crystal & symmetry & functional & remark & result & observed \\
\hline
berthierite (FeSb$_2$S$_4$) & Pnma & r²SCAN & - & calculated minimum direct band gap 0.66 eV; calculated E$_g$^SOC 0.62 eV & - \\
ordered Cd$_{0.8}$Zn$_{0.2}$O & I4 & r²SCAN & - & calculated minimum direct band gap 1.35 eV & Cd0.8Zn0.2O (alloy, Fm-3m): optical gap 2.52 eV (film, Optical gap) \\
double perovskite GdSr$_2$SbO$_6$ & - & r²SCAN & - & calculated minimum direct band gap 4.76 eV; calculated E$_g$^SOC 4.50 eV & - \\
Cr$_3$Al$_2$CuS$_8$ & R3m & r²SCAN & - & calculated minimum direct band gap 1.31 eV & - \\
PbSO$_4$ & Pnma & r2SCAN+rVV10 & - & calculated minimum direct band gap 4.95 eV; calculated E$_g$^SOC 4.37 eV & - \\
HgCu$_2$O$_4$ & I4$_1$/a & r²SCAN & - & calculated minimum direct band gap 0.51 eV; calculated E$_g$^SOC 0.44 eV & - \\
FeV(P2O7)2 & P1 & r2SCAN+U & - & calculated minimum direct band gap 1.40 eV & - \\
glaserite-type V$_2$LuK$_3$O$_8$ & - & r²SCAN & - & calculated minimum direct band gap 3.89 eV & - \\
stillwellite-type PrGeBO$_5$ & P3$_1$ & r²SCAN & 4f levels left out & calculated minimum direct band gap 4.85 eV & - \\
KPdF3 & Pm-3m & r²SCAN & - & calculated minimum direct band gap 2.18 eV & - \\
Ga$_2$CaP$_2$ & P6$_3$/mmc & r²SCAN & - & calculated minimum direct band gap 1.29 eV & - \\
BaY2Si3O10 & P21/m & r²SCAN & - & calculated minimum direct band gap 5.65 eV & - \\
Lu3TaO7 & C2221 & r²SCAN & - & calculated minimum direct band gap 3.95 eV; calculated E$_g$^SOC 3.69 eV & - \\
defect chalcopyrite Ga$_2$HgSe$_4$ & - & r2SCAN+rVV10 & - & calculated minimum direct band gap 1.41 eV; calculated E$_g$^SOC 1.29 eV & smallest direct gap 1.95 eV (thiogallate, 300 K, optical), band gap 1.95 eV (single crystal, photoelectric measurements) \\
ZnCu$_2$Sr$_2$O$_2$Se$_2$ & I4/mmm & r²SCAN & - & calculated minimum direct band gap 1.15 eV & band gap 2.16 eV (powder, diffuse reflectance) \\
GeV$_2$O$_6$ & P-1 & r2SCAN+U & - & calculated minimum direct band gap 0.89 eV & - \\
TaInNi$_2$O$_6$ & R3 & r2SCAN+U & - & calculated minimum direct band gap 3.53 eV; calculated E$_g$^SOC 3.40 eV & - \\
SnRhS & P2$_1$/c & r²SCAN & - & calculated minimum direct band gap 0.61 eV; calculated E$_g$^SOC 0.26 eV & - \\
elpasolite CrNaK$_2$F$_6$ & - & r2SCAN+U & - & calculated minimum direct band gap 4.15 eV & - \\
PrP5 & P21/m & r²SCAN & 4f levels left out & calculated minimum direct band gap 1.04 eV & - \\
ZrSrSiO$_5$ & C2/c & r²SCAN & - & calculated minimum direct band gap 4.97 eV & - \\
La$_4$K$_5$Si$_4$O$_{16}$F & I-4 & r²SCAN & - & calculated minimum direct band gap 5.56 eV & - \\
3R-Lu$_2$CCl$_2$ & - & r2SCAN+rVV10 & - & calculated minimum direct band gap 1.31 eV & - \\
CrBiO$_4$F & C2/m & r²SCAN & - & calculated minimum direct band gap 2.68 eV; calculated E$_g$^SOC 2.39 eV & - \\
ordered AgBSe$_{0.5}$S$_{1.5}$ & C2 & r²SCAN & - & calculated minimum direct band gap 2.35 eV & - \\
hexagonal cesium magnesium bromide & P6$_3$/mmc & r2SCAN+rVV10 & - & calculated minimum direct band gap 4.96 eV & - \\
MgCa$_4$Si$_2$N$_6$ & Fddd & r²SCAN & - & calculated minimum direct band gap 3.39 eV & - \\
InScS$_2$ & R3m & r²SCAN & - & calculated minimum direct band gap 1.75 eV & - \\
La2P3N7 & C2/c & r²SCAN & - & calculated minimum direct band gap 3.35 eV & - \\
matlockite-type BaIF & P4/nmm & r2SCAN+rVV10 & - & calculated minimum direct band gap 4.40 eV; calculated E$_g$^SOC 4.06 eV & - \\
fairfieldite (Ca$_2$Mn(PO$_4$)$_2$·2H$_2$O) & - & r2SCAN+U & - & calculated minimum direct band gap 4.77 eV & - \\
PrPO4 & P21/c & r²SCAN & 4f levels left out & calculated minimum direct band gap 6.36 eV & - \\